First-principles data

CrNiP (space group P-62m), S substituting for P (9-fold site), 1 in 9 / hybrid DFT (HSE06) / DOS near EF (about ±0.4 eV): 0.125 states/eV per atom / spin polarization around the Fermi energy: 70.48 % / net spin magnetic moment per cell: 28.21 μB / largest local magnetic moment (spin contribution): 3.358 μB
rhombohedral Ir1 Rh4 (space group R-3m) / DFT (r2SCAN) / unit cell dimension a: 2.693 Å / cell parameter along the c axis: 32.99 Å
AuAlS2 (space group P42/m) / DFT (r2SCAN) / harmonic average of the effective mass of holes over crystal directions: 0.929 m₀
Ca3RhCu (space group Pmmn), (001) surface, 12.9 Å film / DFT (r2SCAN) / surface formation energy: 0.6 J/m²
monoclinic Cs1 H2 N1 (space group P21/m), (010) surface plane, slab thickness = 10.4 Å / hybrid DFT (HSE06) / electron affinity χ: 0.9 eV
tetragonal Ir1 Pd8 (space group I4/mmm), (001) surface plane, slab thickness = 3.9 Å / DFT-PBEsol / surface formation energy: 2.0 J/m²
trigonal Al1 Cr7 Ta3 V1 (space group P3m1), neutral Cr monovacancy (v_Cr) (site 2 of 3), periodic cell with 36 atoms / GAM / DOS near EF (about ±0.4 eV): 0.949 states/eV per atom
argutite (GeO2), Se replacing Ge (Se_Ge), on 1 of 16 sublattice sites / r²SCAN0 / computed maximum bandgap in the neighbourhood of the Fermi energy: 4.003 eV / computed HOMO-LUMO gap: 4.003 eV; vs measured: undoped GeO2 (rutile, P42/mnm): band gap 4.68 eV (10 K, optical absorption)